CuAu-I-type MnPt / DFT-PBEsol / near-Fermi-level density of states (DOS, window half-width ≈ 0.4 eV) 0.631 states/eV per atom / maximum spin magnetic moment on a single atom 3.499 μB; vs observed: ordered moment = 4.3 μB (for Mn, atomically ordered)
CsK2P (space group Fm-3m) / PET-MAD-S 1.6 (machine-learned potential) (remark: without LO-TO splitting) / highest optical phonon frequency at Γ 130 cm^-1
LiO (space group P-62m), at a pressure of 9 GPa / M11 / calculated VBM–CBM gap 10.02 eV; vs observed: LiO (P63/mmc) at ambient pressure: optical gap = 3.0 eV (powder, 295 K, UV/Vis diffuse reflectance)
InAlS2 (space group Pnma) / DFT (LDA) / conduction-band effective mass 0.23 m₀
wurtzite ZnTe (space group P6_3mc), +1% (11-20) biaxial strain / MACE-MPA-0 (machine-learned potential) (remark: without LO-TO splitting) / highest optical phonon frequency at Γ 164 cm^-1; vs observed: unstrained ZnTe (zinc blende, F-43m): highest zone-centre phonon = 177 cm⁻¹ (single crystal, 300 K, off-resonance Raman)
Sn3Se2I2 (space group C2/m) / r2SCAN+rVV10 / ΔHf -0.57 eV atom⁻¹
LuAlCl6 (space group C2) / GAM (remark: doubtful: it includes the strain energy of another functional's geometry) / ΔHf -1.65 eV atom⁻¹
Mg3AuZn2 (space group P4/mmm) / PET-MAD-S 1.6 (machine-learned potential) / C44 54.58 GPa / Poisson's ratio (Hill) 0.298
Y3GeSe2 (space group C2/m) / DFT (LDA) / near-Fermi-level density of states (DOS, window half-width ≈ 0.4 eV) 0.313 states/eV per atom
FrFeF6 (space group R-3) / SCAN+rVV10 / net magnetic moment μ 0.38 μ_B/atom
hexagonal MnCoGe (space group P63/mmc) / DFT-PBEsol / cell volume per atom 11.7 Å^3/atom
Ca2AgZn (space group P4/mmm) / optB88-vdW (remark: doubtful) / mean Fermi speed 4.849 10⁵ m/s
GaCl2I (space group C2/m), at 1.5 GPa / rVV10 / calculated VBM–CBM gap 2.35 eV
RbMgBi (space group P4/nmm) / DFT (LDA) / cell volume per atom 33.4 Å^3/atom
LaCuSeTe (space group R-3m) / GAM / cell volume per atom 29.8 Å^3/atom
In3GaSb4Se4 (space group Cm) / r2SCAN+D3(BJ) / conduction-band effective mass 0.30 m₀
Cd3STeSe (space group Cm) / DFT-PBEsol / bulk elastic modulus 50 GPa
Y2O2Se (space group P-3m1), -3% uniaxial strain along [11-20], other dimensions held / ωB97X / calculated VBM–CBM gap 7.75 eV
Li2InGaSe4 (space group I-42m) / r2SCAN+SOC / ΔHf -1.04 eV atom⁻¹
ZrCuGe2 (space group P4/nmm) / HSE12s / cell volume per atom 16.5 Å^3/atom
TaPdAl (space group I4mm) / HSE03 / cell volume per atom 15.4 Å^3/atom
RbSnInBr4Cl2 (space group C2) / optPBE-vdW (remark: doubtful: the cell and its end members may not have kept one structure) / RbSnInCl6–RbSnInBr6 mixing energy (P312 endmembers as reference) -0.035 meV per atom
In6WO12 (space group R-3), +1.5% (0001) biaxial strain / DFT-r2SCAN / cell volume per atom 12.5 Å^3/atom; vs observed: unstrained In6WO12 (R-3): volume = 12.19 Å³/atom (diffraction)
Ru3Al5 (space group P-6m2) / DFT-HSE06 / ΔHf -0.46 eV atom⁻¹